First-principles data

Q: What does r²SCAN give for Ga2O6ScY (P-3m1, no. 164) (+1.5% biaxial strain parallel to (10-10))?
A: The c-axis lattice parameter is 11.87 angstrom, the mass density is 5.149 g/cm^3, the ⟨dNN⟩ is 1.995 angstrom, the distance from gallium to the closest atom in its first coordination shell is 1.935 angstrom, the distance from Ga to its farthest first-shell neighbor is 1.971 angstrom and the strain along the (10-10) plane normal is -1.505 %.

Q: What does PBEsol give for CO2Ti2 (I-4m2, no. 119) (under uniaxial strain of +2% in the [100] direction)?
A: The c-axis lattice parameter is 11.63 angstrom, the mass density is 3.688 g/cm^3, the ⟨dNN⟩ is 1.877 angstrom, the distance from carbon to the closest atom in its first coordination shell is 2.034 angstrom, the distance from C to its farthest first-shell neighbor is 2.041 angstrom and the mean transverse normal strain is -1.116 %.

Q: What does PBEsol give for CuSn3Zr5 (P63/mcm, no. 193) (under uniaxial strain of -2% in the [11-20] direction)?
A: The c-axis lattice parameter is 5.827 angstrom, the mass density is 7.981 g/cm^3, the ⟨dNN⟩ is 2.792 angstrom, the distance from tin to the closest atom in its first coordination shell is 2.874 angstrom, the distance from Sn to its farthest first-shell neighbor is 3.094 angstrom and the mean transverse normal strain is 0.521 %.
Experimentally, unstrained CuSn3Zr5 (P63/mcm) has a = 8.6, c = 5.868 Å (X-ray diffraction).

Q: What does PBEsol give for Sc2TiBiO6 (R3) (+1.6% biaxial strain in the (11-20) plane)?
A: The c-axis lattice parameter is 14.56 angstrom, the mass density is 5.878 g/cm^3, the ⟨dNN⟩ is 2.039 angstrom, the distance from bismuth to the closest atom in its first coordination shell is 2.278 angstrom, the distance from Bi to its farthest first-shell neighbor is 2.318 angstrom and the strain along the (11-20) plane normal is -1.538 %.

Q: What does PBE give for AlN2Sc (R-3m, no. 166) (-1% biaxial strain parallel to (11-20))?
A: The c-axis lattice parameter is 14.68 angstrom, the mass density is 4.213 g/cm^3, the ⟨dNN⟩ is 2.104 angstrom, the distance from nitrogen to the closest atom in its first coordination shell is 2.073 angstrom, the distance from N to its farthest first-shell neighbor is 2.204 angstrom and the strain along the (11-20) plane normal is 0.480 %.

Task: estimate the r²SCAN result for CGe2Si (P-4m2, no. 115) (-1% biaxial strain parallel to (100)).
Answer: c-axis lattice parameter 5.096 angstrom, mass density 4.764 g/cm^3, ⟨dNN⟩ 2.135 angstrom, distance from germanium to the closest atom in its first coordination shell 2.073 angstrom, distance from Ge to its farthest first-shell neighbor 2.312 angstrom and strain along the (100) plane normal 0.504 %

Q: What does PBEsol give for Cl3HRb4 (P4/mmm, no. 123) (-1% biaxial strain parallel to (100))?
A: The c-axis lattice parameter is 12.70 angstrom, the mass density is 2.822 g/cm^3, the ⟨dNN⟩ is 3.125 angstrom, the distance from hydrogen to the closest atom in its first coordination shell is 3.046 angstrom, the distance from H to its farthest first-shell neighbor is 3.227 angstrom and the strain along the (100) plane normal is 0.804 %.

Task: estimate the rev-vdW-DF2 result for AsB2N (P-6m2, no. 187) (remark: doubtful).
Answer: c-axis lattice parameter 6.697 angstrom

Q: What does PBEsol give for Ba10Br4ClN5 (R-3m, no. 166) (under uniaxial strain of +2.25% in the [11-20] direction)?
A: The c-axis lattice parameter is 116.5 angstrom, the mass density is 5.205 g/cm^3, the ⟨dNN⟩ is 2.916 angstrom, the distance from nitrogen to the closest atom in its first coordination shell is 2.758 angstrom, the distance from N to its farthest first-shell neighbor is 2.821 angstrom and the mean transverse normal strain is -0.693 %.

Q: What does LDA give for Co2B (I4/mcm) (remark: doubtful)?
A: The c-axis lattice parameter is 4.111 angstrom.
Experimentally, it has a = 5.016, c = 4.221 Å (C16 type).

Task: estimate the PBEsol result for Cd4InSr2Tl (R-3m, no. 166) (remark: doubtful).
Answer: c-axis lattice parameter 25.82 angstrom

Q: What does r²SCAN give for Au2BiScO4 (P-3m1) (+1.5% biaxial strain in the (0001) plane) (remark: doubtful)?
A: The c-axis lattice parameter is 12.32 angstrom.